- LaAu4Al3 (space group P4/mmm): PBEsol density of states within about 0.2 eV of the Fermi level 0.540 states/eV per atom
- Al₆AsN₄P (space group P3m1): PBEsol energy of formation -0.9 eV/atom
- AlGa₃PSb₃ (space group R3m): PET-OMAD-S (machine-learned potential) elastic constant C44 25.11 GPa, Poisson's ratio (Hill average) 0.277, Vickers hardness (empirical estimate) 4.232 GPa, longitudinal speed of sound in a polycrystal 4.277 km/s, transverse speed of sound in a polycrystal 2.377 km/s, elastic Debye temperature 264.5 K
- MoP (space group P6₃/mmc), +1% equibiaxial strain in (0001): PET-OMat-S (machine-learned potential) volume 15 Å³/atom; vs experiment: unstrained MoP (P-6m2): volume 14.35 Å³/atom (diffraction)
- PtS₈SnTi₂ (space group P2/m): rev-vdW-DF2 volume 20 Å³/atom
- Ba₂Bi₂O₇ (space group Imma): MACE-MPA-0 (machine-learned potential) volume 17 Å³/atom
- Hf₂N₄Sc₃ (space group R-3m): PBEsol calculated band gap 0.0 eV
- Ag₆CrPd₂ (space group C2/m): PBEsol density 10.59 g/cm³, mean distance to the nearest neighbour 2.778 Å, lattice constant a 12.19 Å, lattice constant b 3.936 Å, lattice constant c 6.292 Å, β of the conventional cell 108.7 °